{"formula": "CN₃Zr₄(112̄0) surface", "sg": "R3̄m", "case": "6.5 Å film", "xc": "DFT-PBE", "work function [eV]": 3.09}
{"formula": "rock-salt TiN", "sg": "Fm-3m", "case": "(110) surface, 7.4 Å film", "xc": "PW91", "computed band gap [eV]": 0.00, "measured": "bulk TiN (rock-salt (B1), Fm-3m): band gap = 0 eV (a metal, no gap)"}
{"formula": "wurtzite TeZn", "xc": "MACE-MPA-0 (machine-learned potential)", "volume [Å³ per atom]": 29.9, "measured": "volume = 27.59 Å³/atom (diffraction)"}
{"formula": "Pt₂S₃Se₅Sn₂", "sg": "Pm", "case": "two-dimensional (2D) nanosheet, 2 layers", "xc": "DFT (LDA)", "computed band gap [eV]": 0.81}
{"formula": "Ni₂O₃(0001) surface", "sg": "R3̄c", "case": "8.8 Å film", "xc": "DFT (LDA)", "remark": "doubtful: it includes the strain energy of another functional's geometry", "surface energy [J/m²]": 1.34}
{"formula": "Cd₂HgS₂Se", "sg": "P3m1", "case": "neutral Hg-on-Se antisite, under +1.6% of biaxial strain in the (0001) plane (on the ordered crystal's own axes), 24-atom cell, from the pure elements", "xc": "vdW-DF-cx", "formation energy [eV]": 2.80}
{"formula": "BiSbTe₃", "sg": "R3̄m", "case": "two-dimensional (2D) nanosheet, 2 layers", "xc": "PBE+D3(BJ)", "computed band gap [eV]": 0.54}
{"formula": "CuO₂Sn", "sg": "P4mm", "case": "two-dimensional (2D) nanosheet, 1 layer", "xc": "DFT (LDA)", "remark": "doubtful", "work function [eV]": 5.26}
{"formula": "BiLi₂NbO₆", "sg": "R3̄", "case": "Sn dopant on a Bi site, 25% Sn", "xc": "DFT-PBE", "computed widest gap near the Fermi level [eV]": 1.525, "computed gap between filled and empty levels [eV]": 0.000}
{"formula": "CdMg₂Pr", "sg": "Fm3̄m", "xc": "SCAN", "net magnetic moment [μB per atom]": 0.65}
{"formula": "Ta2NbN3", "sg": "P-62m", "case": "(10-10) surface, 4.5 Å film", "xc": "DFT-PBEsol", "density of states within about 0.2 eV of the Fermi level [states/eV per atom]": 0.977}
{"formula": "Cd₃MgS₂Se₂", "sg": "Cmm2", "xc": "DFT (r2SCAN)", "lattice constant a [Å]": 8.414, "lattice constant b [Å]": 8.431, "lattice constant c [Å]": 5.951}
{"formula": "HfNi₃(0001) surface", "sg": "R3̄m", "case": "19.0 Å film", "xc": "r²SCAN+rVV10", "surface energy [J/m²]": 2.69}
{"formula": "Al₈N₅P₃", "sg": "P3m1", "xc": "DFT (LDA)", "density of states within about 0.4 eV of the Fermi level [states/eV per atom]": 0.070}
{"formula": "NbO₅V", "sg": "Pmc2₁", "xc": "DFT-PBE", "mean electron effective mass [electron masses]": 1.16}
{"formula": "MgN₂Re(112̄0) surface", "sg": "P6₃/mmc", "case": "4.3 Å film", "xc": "DFT (r2SCAN)", "surface energy [J/m²]": 1.90}